Calculated properties

HSE run on W2MoPd (P4/nmm) (remark: doubtful: the average over energy may be far from the value at the Fermi level itself, and can even change the other way) finished: density of states within about 0.4 eV of the Fermi level = 0.578 states/eV per atom
MS0 run on RuSeTe (P213, No. 198), (0 0 1) surface, 9.2 Å thick film (remark: doubtful: it includes the strain energy of another functional's geometry) finished: surface energy = 0.98 J/m2
HSE run on Ca2Pd4Ge3Si (P-4m2), neutral Ge-on-Ca antisite, 30-atom cell finished: density of states within about 0.4 eV of the Fermi level = 0.355 states/eV per atom
vdW-DF-C09 run on WPtNi2 (I-4m2), (100) surface, 7.3 Å film finished: work function = 4.89 eV
EV93 run on Sc2In2S (R-3m), (11-20) surface, 7.0 Å film finished: work function = 2.94 eV
DFT-LDA run on SrTl2O2 (R-3m, No. 166), Pb at the Tl position, 1 in every 14 substituted (remark: doubtful: it includes the strain energy of another functional's geometry) finished: substitution energy = 0.37 eV
r2SCAN+SOC run on AgAl7 (P4/mmm, No. 123), neutral Ag-on-Al antisite (site 3 of 4), 32-atom cell, Al-rich growth conditions (remark: doubtful: it includes the strain energy of another functional's geometry) finished: formation energy = 0.10 eV
PET-OMat-S (machine-learned potential) run on CsCuBr3 (I4/mmm, No. 139), (1 0 0) surface, 11.0 Å thick film finished: surface energy = 0.07 J/m2
HSE run on TiNb2Si2 (P4/mbm, No. 127), (1 0 0) surface, 10.0 Å thick film finished: work function = 3.96 eV
GGA-PBEsol run on antiperovskite Ni3ZnN, B at the N position, 1 in every 8 substituted finished: substitution energy = 0.34 eV
GGA-PBEsol run on ordered PbSi2.5Ge1.5O9 (Pm, No. 6) finished: formation energy = -2.25 eV/atom
r²SCAN run on Mn2IrRhCo2Al2 (P-4m2, No. 115), In at the Ir position, 1 in every 4 substituted finished: lattice constant a = 4.191 Å, lattice constant c = 5.927 Å, mean distance from the doped site to its 8 nearest neighbours = 2.690 Å, change in volume per atom = 2.928 %
GGA-PBEsol run on AuCoS2 (R-3m, No. 166) finished: formation energy = -0.42 eV/atom
GGA-PBEsol run on Hf2MnFeIr2Al2 (P-4m2), Co substituting for Ir (site 1 of 2), 1 in 8 finished: lattice constant a = 4.329 Å, lattice constant c = 6.106 Å, mean distance from the doped site to its 8 nearest neighbours = 2.611 Å, change in volume per atom = -0.974 %
r²SCAN run on Sc2Rh5CuB2 (P4/mbm, No. 127), Ga at the B position, 1 in every 8 substituted finished: density of states within about 0.4 eV of the Fermi level = 0.477 states/eV per atom
HSE run on FeCo2Pt, (100)-cut slab, around 7 angstroms thick, outermost iron swapped out for copper finished: net magnetic moment = 1.54 μB/atom
r2SCAN+D3(BJ) run on ReSeTe (P-1), sheet, 1 layer finished: ionization energy = 5.03 eV
GGA-PBEsol run on BaYZn2Ge2 (P63/mmc), Al substituting for Zn, 1 in 12 finished: density of states within about 0.4 eV of the Fermi level = 0.514 states/eV per atom
HSE run on ZrTi2SnSe8, neutral Se vacancy (next to 1 Sn and 2 Ti) in a sheet, pure-element reservoirs, 24-atom supercell (remark: doubtful: it includes the strain energy of another functional's geometry) finished: formation energy = 0.91 eV
GGA-PBEsol run on RbAgF2 (R-3m, No. 166), (10-10) surface, 7.1 Å thick film finished: ionization energy = 5.10 eV
PET-OMAD-S (machine-learned potential) run on SrSn2Se3 (Pmc21) finished: formation energy = -0.91 eV/atom
HSEsol run on TaTiNb22 (C2/m) finished: density of states within about 0.4 eV of the Fermi level = 1.196 states/eV per atom
r2SCAN+rVV10 run on Pb2SeTe (Pm), Br substituting for Te (site 2 of 3), 1 in 6 finished: calculated widest gap near the Fermi level = 0.484 eV, calculated gap between filled and empty levels = 0.000 eV; vs lab value: undoped PbSe0.5Te0.5 (alloy, Fm-3m): band gap 0.3 eV (300 K, optical gap)
GGA-PBEsol run on CuGa5 (I4/mcm, No. 140) (remark: doubtful) finished: density of states within about 0.4 eV of the Fermi level = 0.334 states/eV per atom
MACE-MPA-0 (machine-learned potential) run on V4FeS4 (I4/m, No. 87) finished: bulk modulus = 128 GPa
SevenNet-l3i5 (machine-learned potential) run on Hf4InN3 (P63/mmc, No. 194), O at the N position (site 2 of 2), 1 in every 18 substituted finished: substitution energy = -1.10 eV
OFR2 run on Mg4YCu2 (R-3m, No. 166) finished: density of states within about 0.2 eV of the Fermi level = 0.340 states/eV per atom
GGA-PBEsol run on SrNi4Ga2 (I4/mcm, No. 140), (1 0 1) surface, 13.1 Å thick film finished: surface energy = 1.40 J/m2
SevenNet-0+D3(BJ) (machine-learned potential) run on ordered Cs0.5Rb0.5Sn2Br5 (I422, No. 97) finished: formation energy = -1.33 eV/atom
r2SCAN+SOC run on YRh2Sn (I4/mmm), (100) surface, 4.5 Å film finished: work function = 3.47 eV
vdW-DF-C09 run on Y2ZnAl (Fm-3m, No. 225), (1 1 0) surface, 12.6 Å thick film finished: calculated band gap = 0.00 eV
HISS run on LaScAgGa (F-43m), (110) surface, 5.1 Å film finished: electron affinity = 2.71 eV